First-principles data

At the SevenNet-l3i5 (machine-learned potential) level, CP₂Ti₄ (P-62m) shows an atomic volume of 13.7 Å³/atom.
According to PET-OMAD-S+D3(BJ) (machine-learned potential), NbO₁₀Ta₃ (Amm2) (-3.6% biaxial strain in the (001) plane) has an atomic volume of 16.1 Å³/atom.
According to Tersoff (force field), CSi₇ (C2/m) (+2.25% biaxial strain in the (001) plane) has an atomic volume of 17.6 Å³/atom.
At the PBEsol level, Mg₂O₅Zn₃ (I-4m2) (+0.75% uniaxial strain along [001]) shows an atomic volume of 11.9 Å³/atom.
According to PBE, PtSi₄WZr₂ (Pm) has an atomic volume of 16.6 Å³/atom.
At the PBE+D3(BJ) level, MoReS₄ (P-6m2) shows an atomic volume of 17.0 Å³/atom.
According to PBEsol, Pd6GeSi2 (P-62m) has an atomic volume of 14.2 Å³/atom.
According to PBE, C₂GeSnTa₂ (P3m1) has an atomic volume of 17.5 Å³/atom.
According to PBE, rutile O₂Sn (P4₂/mnm) has an atomic volume of 12.8 Å³/atom. In experiments on it, the volume is 11.92 Å³/atom (diffraction).
According to PBEsol, C₄Nb₃Ta (C2/m) has an atomic volume of 11.0 Å³/atom.
According to revTPSS, AlSb (F-43m) has an atomic volume of 29.5 Å³/atom. Experiment gives it a volume of 28.86 Å³/atom (diffraction).
According to PBE, BaO₉SnSr₂Ti₂ (P3m1) has an atomic volume of 13.0 Å³/atom.
According to PBEsol, C54-Si₂Ti has an atomic volume of 13.8 Å³/atom. In experiments on it, the volume is 14.14 Å³/atom (diffraction).
According to PET-OMAD-S (machine-learned potential), Cu₃Ni₃Sn₂ (Pmm2) has an atomic volume of 13.0 Å³/atom.
At the PET-OMAD-S (machine-learned potential) level, Ca4P2O (I4/mmm) (+2.25% biaxial strain in the (110) plane) shows an atomic volume of 21.8 Å³/atom.
At the PBE level, HfMoC (P3m1) shows an atomic volume of 14.2 Å³/atom.
According to PBEsol, N₃NbTi₂ (C2/m) (-2% biaxial strain in the (001) plane) has an atomic volume of 9.5 Å³/atom.
At the PBE level, C₅Hf₄W (R-3m) shows an atomic volume of 12.1 Å³/atom.
At the PBE level, Ge₃Hf₃Ni₂ (Cmcm) shows an atomic volume of 16.1 Å³/atom.
At the PBEsol level, rocksalt LaN (Fm-3m) shows an atomic volume of 18.1 Å³/atom. In the lab, it shows a volume of 18.62 Å³/atom (diffraction).
At the r2SCAN+rVV10 level, CGe₂Sn (P3m1) shows an atomic volume of 19.1 Å³/atom.
According to PBE, Pd (Fm-3m) has an atomic volume of 15.3 Å³/atom. In experiments on it, the volume is 14.75 Å³/atom (diffraction).
At the PET-OMat-S (machine-learned potential) level, BaAl4 (I4/mmm) (at 4 GPa) shows an atomic volume of 22.2 Å³/atom.
At the MACE-MPA-0+D3(BJ) (machine-learned potential) level, Cs₂CuI₆In (Fm-3m) (at 1 GPa) shows an atomic volume of 37.5 Å³/atom.
According to r2SCAN, Zr3TiO6Te2 (Pm) has an atomic volume of 16.9 Å³/atom.
At the r2SCAN level, Al₇NiPt₂Ru₄ (P4mm) (-1.2% uniaxial strain along [110]) shows an atomic volume of 13.2 Å³/atom.
At the AM05 level, AlGaSe₃ (Cm) shows an atomic volume of 22.3 Å³/atom.
According to LDA, Al₄C₅Zr₂ (R-3m) (+1.5% biaxial strain in the (0001) plane) has an atomic volume of 11.8 Å³/atom. When unstrained Al4C5Zr2 (R3m) is measured, the volume is 11.86 Å³/atom (diffraction).
At the PBEsol level, tetragonal BaTiO3 (P4mm) (+1.5% biaxial strain in the (001) plane) shows an atomic volume of 12.8 Å³/atom. As measured, unstrained BaTiO3 (P4mm) has a volume of 12.86 Å³/atom (diffraction).
According to r2SCAN, MgCd2S3 (P63mc) (-2% biaxial strain in the (10-10) plane) has an atomic volume of 24.1 Å³/atom.
According to PBE, As₃Ba₂PPd₄ (P4mm) (+2% biaxial strain in the (110) plane) has an atomic volume of 22.7 Å³/atom.
At the GFN1-xTB (tight binding) level, InGa2AlP4 (Pm) (+0.5% biaxial strain in the (010) plane) shows an atomic volume of 23.1 Å³/atom.